Simulation summary

According to HSE06@PBE, MgSbF5 in P2_1/c ((010) plane strained biaxially by +1.6%, remaining dimensions unchanged) has a calculated lowest direct band-gap energy E_dir of 5.644 eV.
According to PET-OMAD-S (machine-learned potential), La2NP in R-3m (ε_biax = +0.5% in the (0001) plane) has a minimum optical phonon frequency ω_min at the Γ point (imaginary modes negative) of -73.01 cm⁻¹.
According to Stillinger-Weber (force field), HgCd4Te5 in Cm (remark: without LO-TO splitting) has a highest optical phonon frequency at Γ of 201 cm⁻¹.
At the r²SCAN level, Ga2NAs in P3m1 (ε_biax = -2.4% in the (0001) plane) shows an average volume per atom of 16.1 A^3/atom.
According to revTPSS, anatase TiO2 has an average volume per atom of 11.7 A^3/atom. Experiment gives it a volume of 11.36 Å³/atom (diffraction).
According to PBEsol, PbPd2ZrCa in Cmmm has a calculated VBM–CBM gap of 0.00 eV.
At the rigid-ion Morse (force field) level, SnZrSrBaO6 in F-43m (ε_biax = -1.2% in the (001) plane) shows an average volume per atom of 13.9 A^3/atom.
At the GW (G₀W₀@PBE) level, macedonite (TiPbO3) shows a calculated lowest direct band-gap energy E_dir of 3.802 eV.
At the GW (G₀W₀@LDA) level, zincblende AlSb shows a calculated lowest direct band-gap energy E_dir of 1.960 eV. In experiments on AlSb (F-43m), the smallest direct gap is 2.2 eV.
At the r2SCAN+D3(BJ) level, MoWTaS6 in P3m1 (ε_biax = +1.5% in the (0001) plane) shows an average volume per atom of 18.7 A^3/atom.
According to PBE, Mg2TiGeO6 in R3 (+0.5% biaxial strain in the (0001) plane) has a unit-cell parameter a of 5.088 angstrom, a c-axis lattice parameter of 13.88 angstrom, a theoretical density of 4.245 g cm⁻³, an average distance from each atom to its closest neighbor of 1.923 angstrom, a shortest Mg nearest-neighbour distance of 2.060 angstrom and a first-shell Mg bond distance (max.) of 2.201 angstrom.
According to PET-MAD-S 1.6 (machine-learned potential), ZrHfO4 in I-4m2 (+3% biaxial strain in the (001) plane) has an average volume per atom of 14.5 A^3/atom.
At the PBE level, MgGeN2 in P2_1/c (ε_biax = -1% in the (010) plane) shows a hole eff. mass (directional harmonic avg.) of 0.838 m₀, an elastic strain energy of 1.424 meV atom⁻¹ and an average of the two in-plane principal stresses (tension taken as positive) of -1.739 GPa.
According to PBE+D3(BJ), 3R-WS2 in R3m has a VRH shear modulus G of 48.87 GPa, a Young's modulus E in the Hill approximation of 117.5 GPa, an elastic tensor component C11 of 255.1 GPa, an elastic tensor component C12 of 54.99 GPa and an elastic tensor component C13 of 15.14 GPa. Experiment gives WS2 (P63/mmc) a Young's modulus of 302.4 GPa (monolayer).
According to CHGNet 0.3.0 (machine-learned potential), Al3Ga2As5 in I-4m2 (ε_biax = -1.6% in the (001) plane) has an elastic strain energy of 0.904 meV atom⁻¹ and an average of the two in-plane principal stresses (tension taken as positive) of -0.389 GPa.
At the PBEsol level, Zr4C3N in Pm-3m shows an average volume per atom of 12.5 A^3/atom.
According to HSE06, Sc2LaS4Br in P4/mmm (applied [001]–[100] shear of +4.5%) has a calculated VBM–CBM gap of 1.52 eV.
At the PBE level, BN in F-43m (at 4.5 GPa) (remark: without LO-TO splitting) shows a highest optical phonon frequency at Γ of 1043 cm⁻¹. Experiment gives BN (F-43m) at ambient pressure a highest zone-centre phonon of 1054 cm⁻¹.
According to rev-vdW-DF2, Sc2Ge2Te5 in P-3m1 has a hole eff. mass (directional harmonic avg.) of 0.672 m₀.
According to PBEsol, AlGaO3 in R32 (applied [11-20]–[1-100] shear of +1.5%) has an average distance from each atom to its closest neighbor of 1.884 angstrom, a shortest O nearest-neighbour distance of 1.859 angstrom and a first-shell O bond distance (max.) of 2.084 angstrom.
According to PET-OMAD-S (machine-learned potential), zincblende SiGe in F-43m has a VRH shear modulus G of 46.46 GPa, a Young's modulus E in the Hill approximation of 116.0 GPa, an elastic tensor component C11 of 121.0 GPa, an elastic tensor component C12 of 54.41 GPa and an elastic tensor component C44 of 58.06 GPa.
According to rSCAN, fcc Pt has an average volume per atom of 15.3 A^3/atom. As measured, Pt (Fm-3m) has a volume of 15.09 Å³/atom (diffraction).
According to PBE, MgTi11Si8 in P4/m has a ΔHf of -0.71 eV/atom.
At the PBE level, SnAgNa2 in P6_3/mmc (uniaxially strained by +2.25% along [0001]) shows a unit-cell parameter a of 4.849 angstrom, a c-axis lattice parameter of 10.65 angstrom, a theoretical density of 4.172 g cm⁻³, an average distance from each atom to its closest neighbor of 3.050 angstrom, a shortest Sn nearest-neighbour distance of 2.800 angstrom and a first-shell Sn bond distance (max.) of 2.800 angstrom.